First-principles data

We ran r2SCAN on tetragonal LaRhAsO in P4/nmm, no. 129 (remark: the magnetic order is undecided) and found that its total magnetic moment per atom is 0.07 μB per atom.
In the lab, YIr2Si2 (P4/nmm) shows a volume of 16.12 Å³/atom (293 K, diffraction). We ran r2SCAN+rVV10 on ThCr2Si2-type YIr2Si2 and found that its average volume per atom is 16.3 Å^3/atom.
When rhombohedral Ni2InSbO6 in R3, no. 146 is calculated with r2SCAN+U, the formation enthalpy is -1.58 eV atom⁻¹.
When LiRaCl3 in R-3c is calculated with PBEsol, the calculated energy band gap is 4.85 eV.
We ran r2SCAN+rVV10 on triclinic HgSeO2F in P-1, no. 2 and found that its total magnetic moment per atom is 0.00 μB per atom.
We ran HSE06 on orthorhombic LiCuWSe4 in I222, no. 23 and found that its calculated energy band gap is 1.73 eV.
We ran r2SCAN+rVV10, averaged at 300 K on tetragonal RbSn2IBr4 in I4/mcm, no. 140 and found that its direction-averaged hole mass is 1.41 mₑ.
We ran r2SCAN on HfH in P42/mmc and found that its ρph(300 K) along the best-conducting direction (r2SCAN) is 12.80 uOhm cm, its ratio of the largest to the smallest principal resistivity calculated with r2SCAN is 2.72, its r2SCAN electron-phonon resistivity at 77 K in the Ziman approximation is 4.19 uOhm cm, its r2SCAN phonon-limited TCR at 300 K is 0.35 % per K, its electron momentum relaxation time at 300 K (Drude model) is 12.7 fs and its plasma energy ħω_p (r2SCAN) is 4.17 eV.
When Ba2PtTe in R-3m is calculated with r2SCAN+rVV10, the energy relative to the most stable decomposition products is 121 meV per atom.
We ran PBEsol on NiZn in Pmma and found that its formation enthalpy is -0.26 eV atom⁻¹.
We ran HSE06 on tetragonal Na2Ta2O5F2 in I41md, no. 109 and found that its calculated energy band gap is 5.42 eV.
When trigonal CuS in P-3m1, no. 164 is calculated with r2SCAN+rVV10, the total magnetic moment per atom is 0.00 μB per atom.